[DFT (PBEsol)] titanium tantalum niobium nitride TiTa2Nb2N5 (#12), (100)-oriented surface, thickness t = 3.5 Å: E_surf = 1.93 J/m2
[r2SCAN+D3(BJ)-ATM] Ti2CN(11-20) surface (#166), thickness t = 4.5 Å: E_surf = 3.88 J/m2
[PBE+D3(BJ)] ordered Sb2S0.5Se0.5Te2 (#1), neutral Se self-interstitial, 30-site supercell: maximum displacement of a host atom from its unrelaxed position = 1.359 Å
[revPBE+D3(BJ)] In2AlP2As (Cm): me* = 0.09 mₑ
[PBE+D3(BJ)] cerium lanthanum telluride CeLaTe6 (#38), atomically thin sheet, thickness of 2 layers (remark: doubtful): DOS within ~0.2 eV of EF = 0.693 states/eV per atom, spin polarization ratio near the Fermi energy = 54.70 %
[DFT (PBEsol)] alpha-PbO2-type GeO2 (Pbcn), (001) surface, 9.6 Å film: electron affinity χ = 5.25 eV
[HSE06@PBE] A-type Y2O3(0001) surface, thickness t = 17.7 Å: theoretical band-gap energy = 5.80 eV [experiment: bulk Y2O3 (bixbyite, Ia-3): band gap 5.5 eV]
[r2SCAN meta-GGA] molybdenum phosphide MoP2 (#12), (100)-oriented surface, thickness t = 3.7 Å: work function Φ = 4.65 eV
[DFT (PBEsol)] FeBiI (Pmn21), (100) surface, 3.7 Å film: mean distance to the closest neighbouring atom = 2.500 Å, height difference between the highest and lowest nuclei in the film = 2.657 Å, shortest nearest-neighbor distance = 2.488 Å
[r2SCAN+SOC] Cu2ScN2Cl (#187), Zr-on-Sc substitution, on 1 of 4 sublattice sites: DOS within ~0.4 eV of EF = 0.743 states/eV per atom
[r2SCAN meta-GGA] SnGe2N4 (P21/m), (010) surface, 6.4 Å film: mean distance to the closest neighbouring atom = 1.820 Å, height difference between the highest and lowest nuclei in the film = 5.393 Å, shortest nearest-neighbor distance = 1.728 Å
[PET-MAD-S 1.6 (machine-learned potential)] ordered Ge0.5Sn0.5S0.5Se0.5(11-20) surface (#160), thickness t = 6.0 Å: E_surf = 0.39 J/m2
[DFT (PBEsol)] vanadium platinum silicide VPtSi (#216), (110)-oriented surface, thickness t = 10.2 Å (remark: doubtful): total magnetic moment per atom = 0.18 Bohr magnetons per atom
[revPBE] SrPdCdGa2 intermetallic (#129) (remark: doubtful): DOS within ~0.2 eV of EF = 0.484 states/eV per atom
[PW91] strontium calcium fluoride SrCa2F6 (#164), (10-10)-oriented surface, thickness t = 10.2 Å (remark: doubtful: it includes the strain energy of another functional's geometry): E_surf = 0.83 J/m2
[DFT-LDA] zirconium oxide ZrO2 (#137) (remark: doubtful: it includes the strain energy of another functional's geometry): formation energy from the elements = -3.86 eV per atom [experiment: ZrO2 (P21/c): formation enthalpy -1101 kJ/mol, or -3.802 eV per atom (at 298.15 K)]
[r2SCAN meta-GGA] InAlGaB5N8 (#6): highest phonon frequency at q = 0 for the cell used in the calculation = 1242 cm⁻¹
[DFT-LDA] ordered Na0.5Li0.5TiO2(010) surface (#12), thickness t = 7.3 Å (remark: doubtful: it includes the strain energy of another functional's geometry): E_surf = 1.68 J/m2
[PBE+D3(BJ)] Cd4ZnS2Se3 (Imm2), (100) surface, 8.3 Å film (remark: doubtful: it includes the strain energy of another functional's geometry): E_surf = 0.49 J/m2
[DFT (PBEsol)] ordered Sn0.25Si0.75O2 (#65), neutral missing O atom (next to 3 Si), supercell size: 24 atoms, reference: pure elements: formation energy E_f = 6.31 eV
[DFT (PBE)] Ga3NAs2(11-20) surface (#156), thickness t = 7.4 Å: theoretical band-gap energy = 0.97 eV
[DFT (PBEsol)] ordered W0.5Mo0.5 (#47): lattice parameter a = 3.142 Å, unit cell dimension b = 4.447 Å, unit-cell edge length c = 8.897 Å
[HSE06@PBE] zinc-blende AlAs(110) surface (#216), thickness t = 8.1 Å: theoretical band-gap energy = 1.83 eV [experiment: bulk AlAs (zinc blende, F-43m): band gap 2.2 eV (300 K)]
[DFT (PBEsol)] zinc sulfide ZnS (#160), neutral missing S atom (site 3 of 4), 32-site supercell: average outward breathing displacement of the defect's nearest neighbours = -0.221 Å, maximum displacement of a host atom from its unrelaxed position = 0.546 Å
[HSE06 hybrid DFT] Sn2S3Se (Cm), sheet, 1 layer (remark: doubtful): electron affinity χ = 5.15 eV
[DFT (PBEsol)] BaSi2 (P6/mmm), (11-20) surface, 8.2 Å film (remark: doubtful): DOS within ~0.2 eV of EF = 0.393 states/eV per atom
[DFT (PBE)] MnFeNi2 (Pmmm), (110) surface, 6.3 Å film: DOS within ~0.2 eV of EF = 0.893 states/eV per atom, spin polarization ratio near the Fermi energy = -65.83 %, largest local magnetic moment (spin contribution) = 3.735 μ_B
[DFT (PBEsol)] B20 MnGe: lattice parameter a = 4.686 Å, density = 8.236 g/cc, mean distance to the closest neighbouring atom = 2.388 Å, shortest nearest-neighbor distance = 2.388 Å [experiment: a = 4.795 Å (B20 (FeSi type), X-ray powder diffraction)]
[PBE+D3(BJ)] HfSnS4 (P3m1), Cl substituting for S (site 2 of 4), 1 in 16: substitution energy = -0.19 eV
[PET-MAD-S 1.6 (machine-learned potential)] ordered Sn0.5Ge0.5Se0.5Te0.5 (#160) (remark: doubtful: it relaxed to a cell whose proportions differ from the given one's by over 8%): elastic tensor component C44 = 25.74 GPa, polycrystalline Poisson's ratio ν (Hill average) = 0.229, longitudinal wave velocity of the polycrystalline aggregate = 2.926 km/s, polycrystalline shear wave velocity = 1.735 km/s, θD from the mean sound velocity = 187.2 K
[PET-OMat-S (machine-learned potential)] titanium vanadium sulfide TiVS4 (#164), Al-on-vanadium substitution, -2.4% biaxial strain in the (0001) plane, 1/4 doping (remark: doubtful: it includes the strain energy of another functional's geometry): substitution energy = 1.10 eV
[DFT (PBE)] ordered W0.5Mo0.5Ge0.75Si1.25 (#6), neutral missing Ge atom (next to 2 Ge, 1 Mo, 3 Si and 4 W), 24-site supercell: DOS within ~0.4 eV of EF = 0.384 states/eV per atom